DFT results

hybrid DFT (HSE06) gives Ag2 As2 Sn1 in P-3m1 a DOS near E<sub>F</sub> (about ±0.4 eV) of 0.315 states/eV per atom.
PET-OMAD-S (machine-learned potential) predicts that scheelite-type ZrGeO<sub>4</sub> has a mean atomic volume of 10.4 Å³ per atom. In experiments on it, the volume is 10.41 Å³/atom (diffraction).
DFT-PBEsol predicts that Co1 Fe1 Ga1 Mn1 in I-4m2 (3 + 3 superlattice) (remark: doubtful) has a formation energy per atom of -0.15 eV per atom.
HISS gives Bi1 Ni3 in Pm-3m a DOS near E<sub>F</sub> (about ±0.4 eV) of 0.499 states/eV per atom.
PET-OMat-S (machine-learned potential) predicts that Cu2TlInSe4 in I-4 (1 + 1 superlattice) has a mean atomic volume of 26.0 Å³ per atom.
DFT (LDA) gives Ge1 Pt1 Si1 Ti1 in Pm a DOS near E<sub>F</sub> (about ±0.4 eV) of 0.572 states/eV per atom.
DFT-PBEsol gives FeCo4Pt in Amm2 a magnetic moment per atom of 1.58 Bohr magnetons per atom.
DFT-PBEsol predicts that ordered Pd<sub>3</sub>Se<sub>0.5</sub>S<sub>0.5</sub> in C2/m (2 + 2 superlattice) has a formation energy per atom of -0.21 eV per atom.
PET-OMat-S (machine-learned potential) gives SrMgCu2 in P4/mmm a mean atomic volume of 21.0 Å³ per atom.
TASK predicts that Co3 Mo1 Pt4 in I4/mmm (remark: doubtful) has a calculated E<sub>g</sub> of 0.00 eV.
hybrid DFT (HSE06) predicts that Cd1 Mg1 Se1 Te1 in P4/mmm (3 + 3 superlattice) has a DOS near E<sub>F</sub> (about ±0.4 eV) of 0.056 states/eV per atom.
DFT (r2SCAN) predicts that ordered V<sub>3</sub>Al<sub>0.5</sub>Ga<sub>0.5</sub> in Pm-3 (1 + 1 superlattice) (remark: doubtful) has a mean atomic volume of 13.6 Å³ per atom.
DFT (r2SCAN) predicts that Ba2Sr2SeSTe2 in Pm (2 + 2 superlattice) has a formation energy per atom of -2.20 eV per atom.
TPSSh gives LiIn2AsS2 in I-4m2 a median optical excitation energy of 5.533 eV.
DFT (r2SCAN) gives Ge1 S2 in I-42d a density of 3.140 g/cm3, an average nearest-neighbor distance ⟨d<sub>NN</sub>⟩ of 2.227 Å, an a-axis length of 5.660 Å, a unit-cell edge length c of 9.030 Å and a mean Ge–neighbor distance (4 nearest neighbors) of 2.227 Å. Experiment gives it a = 5.48, c = 9.14 Å (II). Experiment gives Ge1 S2 (phase not stated) a density of 2.94 g/cm³ (287 K).
DFT (r2SCAN) predicts that MnP-type RhSi has a mean atomic volume of 13.7 Å³ per atom. Experiment gives RhSi (P21/c) a volume of 13.04 Å³/atom (diffraction).